Computed values

crystal & space group & system & functional & remark & result & expt. \\
\hline
ordered PbS$_{0.6}$Se$_{0.4}$ & #12 & - & DFT (r2SCAN) & - & frequency of the lowest Γ-point optical mode (negative values denote imaginary frequencies) 24.75 1/cm & - \\
TaRuAs & #216 & +3% biaxial strain in the (111) plane & SCAN & - & cell volume per atom 17.7 Å³/atom & - \\
RhAg$_{4}$ & #87 & - & hybrid DFT (HSE06) & without LO-TO splitting & ω$_{max}$(Γ) 167 1/cm & - \\
ordered Mg$_{0.2}$Cd$_{0.8}$O & #87 & - & DFT (LDA) & - & mean density of states in a window of roughly ±0.2 eV centred on E$_{F}$ 0.133 states/eV per atom & - \\
TiPt$_{8}$ & #139 & - & DFT (PBEsol) & - & cell volume per atom 14.9 Å³/atom & volume 14.96 Å³/atom (diffraction) \\
LiFe$_{2}$IO$_{6}$ & #146 & - & MVS & - & maximum local spin moment 4.011 Bohr magnetons & - \\
NiCu$_{2}$ & #164 & +2.25% uniaxial strain along [11-20], other dimensions held & hybrid DFT (HSE06) & - & frequency of the lowest Γ-point optical mode (negative values denote imaginary frequencies) 100.1 1/cm & - \\
ordered Sn$_{0.1}$Si$_{0.3}$Ge$_{0.6}$ & #8 & +3.38% shear strain between [010] and [100] & hybrid DFT (HSE06) & - & computed E$_{g}$ (direct) 1.138 eV; elastic strain energy 3.559 meV per atom; shearing stress (τ) 1.462 GPa & - \\
ordered Ga$_{0.5}$Al$_{0.5}$P & #115 & +0.5% biaxial strain in the (001) plane & DFT (r2SCAN) & without LO-TO splitting & ω$_{max}$(Γ) 438 1/cm & - \\
ScAgW2O8 & I-4m2 & at 7.5 GPa & DFT (LDA) & - & computed energy band gap 1.14 eV & - \\
Ag2CdSnSe4 & I-42m & - & hybrid DFT (HSE06) & - & cell volume per atom 28.2 Å³/atom & - \\
SbRh$_{3}$ & #221 & +2.4% biaxial strain in the (001) plane, other dimensions held & DFT (LDA) & - & mean density of states in a window of roughly ±0.2 eV centred on E$_{F}$ 0.646 states/eV per atom; mean Fermi velocity ⟨v$_{F}$⟩ 3.105 10⁵ m/s; elastic strain energy 26.79 meV per atom; mean biaxial stress (tension positive) 11.12 GPa & - \\
Zn$_{2}$SnSe$_{3}$S & #8 & - & SG4 & - & electron effective mass 0.14 mₑ & - \\
ReAlGe & #129 & - & PET-OMAD-S (machine-learned potential) & - & bulk elastic modulus 190 GPa & - \\
ZrGe$_{2}$O$_{6}$ & #162 & - & DFT (PBEsol) & - & low-frequency dielectric constant 21.6 & - \\
MgSnPAs & #24 & - & DFT (r2SCAN) & - & heat of formation -0.41 eV atom⁻¹ & - \\
Ti2MoNi & P4/mmm & - & HSE03+SOC & without LO-TO splitting & ω$_{max}$(Γ) 322 1/cm & - \\
CsNaMg2AsP & Imm2 & - & DFT (PBEsol) & - & bulk elastic modulus 22 GPa & - \\
MgCd2S2Se & Imm2 & - & PET-MAD-S 1.6+D3(BJ) (machine-learned potential) & - & cell volume per atom 25.1 Å³/atom & - \\
Al$_{3}$BP$_{4}$ & #160 & - & DFT (r2SCAN) & - & heat of formation -0.47 eV atom⁻¹ & - \\
Be$_{2}$CuScTe$_{4}$ & #121 & - & DFT (PBEsol) & - & electron effective mass 0.75 mₑ & - \\
C$_{4}$O$_{6}$ & #14 & at 4 GPa & rVV10 & without LO-TO splitting & ω$_{max}$(Γ) 1846 1/cm & - \\
Ga7PAs5Sb & R3m & - & r2SCANh+SOC & - & computed E$_{g}$ (direct) 0.361 eV & - \\
HfTiN2 & Pmma & - & r2SCAN+SOC & - & mean density of states in a window of roughly ±0.2 eV centred on E$_{F}$ 0.328 states/eV per atom & - \\
ordered BaSrTiTe$_{1.5}$Se$_{2.5}$ & #1 & - & DFT (r2SCAN) & - & cell volume per atom 33.9 Å³/atom & - \\
Sn2Ge3Si3 & Cmm2 & - & DFT (PBEsol) & - & mean density of states in a window of roughly ±0.2 eV centred on E$_{F}$ 0.030 states/eV per atom; G$_{H}$ 42.17 GPa; Hill-averaged Young's modulus 104.5 GPa; Poisson's ratio (Hill) 0.240; empirical-model Hv 6.368 GPa; longitudinal wave velocity of the polycrystalline aggregate 5.175 km s⁻¹ & - \\
GaAl$_{2}$P$_{3}$ & #119 & +2.4% uniaxial strain along [001] & hybrid DFT (HSE06) & - & computed energy band gap 2.20 eV & - \\
double perovskite NaLa$_{2}$TaO$_{6}$ & - & -1.6% biaxial strain in the (010) plane & CHGNet 0.3.0 (machine-learned potential) & - & cell volume per atom 14.0 Å³/atom & - \\
Zr$_{3}$Pt$_{4}$P$_{4}$ & #121 & - & PET-OMAD-S (machine-learned potential) & without LO-TO splitting & ω$_{max}$(Γ) 400 1/cm & - \\
ordered Cs$_{0.5}$Rb$_{1.5}$Se & #115 & on the lattice of CsRb3S2 & DFT (PBEsol) & - & frequency of the lowest Γ-point optical mode (negative values denote imaginary frequencies) 51.39 1/cm & - \\
Mg5VO6 & C2/m & - & PBEsol+SOC & - & computed energy band gap 0.72 eV & - \\
NiCuAl$_{2}$ & #123 & - & DFT (PBEsol) & - & frequency of the lowest Γ-point optical mode (negative values denote imaginary frequencies) 91.20 1/cm & - \\